Simulation summary

Q: What does r²SCAN+rVV10 give for K2ZnTe2 (Ibam)?
A: The shear modulus is 9 GPa and the Young's modulus is 24 GPa.

Task: estimate the r²SCAN result for FeAlGe (I4mm).
Answer: bulk modulus 134 GPa

Task: estimate the HSE06 with spin-orbit coupling result for NiHf3S6 (P21/m).
Answer: computed band gap 1.15 eV

Task: estimate the r²SCAN+rVV10 result for NaSi (P4_2/nmc).
Answer: net moment 0.00 μB/atom

Q: What does HSE give for KCuO (I4/mmm)?
A: The energy of formation is -1.02 eV/atom.

Q: What does r²SCAN give for Ti2VCrSi8 (P3221)?
A: The net moment is 0.04 μB/atom.

Task: estimate the r²SCAN result for ZrSi2N4 (P-3m1).
Answer: density 4.28 g/cm³, energy above competing phases 258 meV/atom and cohesive energy 6.07 eV/atom

Q: What does GGA-PBEsol give for TiVGeSi3 (C2)?
A: The shear modulus is 124 GPa and the Young's modulus is 296 GPa.

Q: What does a hybrid's calculation of manganese's light (HSE06 ΔSCF on r²SCAN+U's structure, scaled to measurement) give for NH4Mg3AlSi3O10(OH)2 (P2_1) (ion: Mn2+)?
A: The energy of Mn²⁺'s emission is 1.54 eV.

Task: estimate the band alignment in G0W0 (on r²SCAN's bands) result for an InSb2Se(010) slab (P-1).
Answer: ionisation energy by G0W0 5.36 eV and electron affinity by G0W0 at the most stable face 4.37 eV

Task: estimate the r²SCAN result for Ti13S24 (P-1).
Answer: volume 19.3 Å³/atom

Q: What does G0W0@r²SCAN give for CsRbC2O4 (Pnma)?
A: The computed excess of the least direct gap over the band gap by G0W0, before the exciton is 0.04 eV.

Q: What does r²SCAN give for LaPt4B (P6/mmm)?
A: The energy of formation is -0.89 eV/atom.

Task: estimate the rev-vdW-DF2 result for HoSeCl (Pmmn) (remark: 4f moments left out).
Answer: net moment 0.00 μB/atom

Q: What does DD-r²SCANH with spin-orbit coupling give for monoclinic Cu2SiS3?
A: The excess of the least direct gap over the band gap by DD-r2SCANH is 0.00 eV.

Q: What does HSE give for In2Se2S (I4_1md)?
A: The computed band gap is 2.35 eV.